sphalerite-type cadmium selenide / GW (G0W0@PBE) / theoretical minimum vertical band gap: 1.114 eV; vs experimental value: band gap 1.7 eV (zincblende, 300 K)
chalcopyrite silver aluminium selenide, P = 6 GPa / DFT-LDA / theoretical minimum vertical band gap: 1.133 eV; vs experimental value: AgAlSe2 (chalcopyrite, I-42d) at ambient pressure: band gap 2.55 eV
rock-salt lead(II) telluride / B3LYP / theoretical minimum vertical band gap: 1.762 eV; vs experimental value: smallest direct gap 0.32 eV (rocksalt, 300 K)
O6PbSc2Ti (R32), P = 3 GPa / DFT (r2SCAN) / theoretical minimum vertical band gap: 2.063 eV
MoSSe (P-3m1) / PBE0@PBE / theoretical minimum vertical band gap: 2.778 eV
Na2TaNbS6 (R3) / HSE06@PBE / theoretical minimum vertical band gap: 2.030 eV
YScO3 (P3m1) / hybrid DFT (HSE06) / theoretical minimum vertical band gap: 5.624 eV
SiSn (I212121) / DFT (PBEsol) / theoretical minimum vertical band gap: 0.200 eV
Pb4S4SeZn (Cm), cell parameters taken from Pb4CdS4Se / DFT (PBE) / theoretical minimum vertical band gap: 1.159 eV
sodium hexafluorobismuthate (Fm-3m) / DFT-LDA / theoretical minimum vertical band gap: 3.292 eV
ZrSiO4 (Cmmm), on the lattice of ZrGeO4 / PW91 / theoretical minimum vertical band gap: 1.363 eV
BaN8Si4Sr3 (Cm), -1.5% (001) biaxial strain / HSE06@PBE / theoretical minimum vertical band gap: 4.106 eV
HfO8Ti3 (C2/m), +3.6% [001]/[010] shear strain / GW (G0W0@PBE) / theoretical minimum vertical band gap: 3.326 eV
α-soda ash, (0001) plane strained biaxially by +4.5%, remaining dimensions unchanged / HSE06@PBE / theoretical minimum vertical band gap: 4.731 eV
CdSe2Te2Zn3 (Pm), -2.4% (001) biaxial strain / HSE06@PBE / theoretical minimum vertical band gap: 1.376 eV
open-framework silicon (Si24) / HSE06@PBE / theoretical minimum vertical band gap: 1.137 eV; vs experimental value: smallest direct gap 1.39 eV (powder, optical absorption edge)
TiSi2C3 (P3m1), -0.75% biaxial strain in the (0001) plane / DFT-LDA / theoretical minimum vertical band gap: 1.067 eV
Ga6N5P (Cm) / hybrid DFT (HSE06) / theoretical minimum vertical band gap: 0.749 eV
CGa2S (R3m), +2% [0001] uniaxial strain / rev-vdW-DF2 / theoretical minimum vertical band gap: 1.021 eV
BST50 (Fm-3m), +1.5% (001) biaxial strain / PBE0 / theoretical minimum vertical band gap: 3.853 eV; vs experimental value: BaSrTi2O6 (alloy, Pm-3m): smallest direct gap 3.96 eV (film, optical transmittance)
hexagonal boron nitride, (0001) plane strained biaxially by +2%, remaining dimensions unchanged / LDA (VWN) / theoretical minimum vertical band gap: 3.229 eV; vs experimental value: BN (hexagonal (layered), P63/mmc): smallest direct gap 6.42 eV (film, 300 K, photocurrent excitation spectroscopy)
MgO6Sn5 (P4mm) / SCAN / theoretical minimum vertical band gap: 1.643 eV
ZrTiO4 (Pmma), -0.75% uniaxial strain along [010] / DFT (PBEsol) / theoretical minimum vertical band gap: 2.223 eV; vs experimental value: unstrained ZrTiO4 (alloy, Pbcn): band gap 3.65 eV (diffuse reflectance at room temperature)
CsCl-type cesium hydride, +1.5% [110]/[001] shear strain / PBE0 / theoretical minimum vertical band gap: 4.280 eV; vs experimental value: CsH (Fm-3m): band gap 4.4 eV (at zero pressure)
Ba2SnTiO6 (P4/mmm), at 2 GPa / DFT (PBEsol) / theoretical minimum vertical band gap: 2.081 eV
Al7As6Ga2P3 (Cm), -4.5% [100] uniaxial strain / HSE06@PBE / theoretical minimum vertical band gap: 2.307 eV
Cr2MoSi6 (C222), +1% (010) biaxial strain / DFT (PBE) / theoretical minimum vertical band gap: 0.468 eV
CdO7V2Zn (C2), (001) plane strained biaxially by +2.25%, remaining dimensions unchanged / DFT-LDA / theoretical minimum vertical band gap: 2.430 eV
GaIn3S4 (P3m1) / PBE0@PBE / theoretical minimum vertical band gap: 2.289 eV
BrCsGeI2 (Pmmm), uniaxial [100] strain of +2%, laterally clamped / GLLB-SC / theoretical minimum vertical band gap: 2.958 eV
smithsonite (zinc carbonate), uniaxial [0001] strain of -3.6%, laterally clamped / DFT (PBEsol) / theoretical minimum vertical band gap: 4.626 eV
scandium niobate (P-4m2), P = 20 GPa / DFT (PBE) / theoretical minimum vertical band gap: 2.302 eV; vs experimental value: ScNbO4 (monoclinic wolframite-type, P2/c) at ambient pressure: band gap 4.8 eV (powder, UV-vis diffuse reflectance)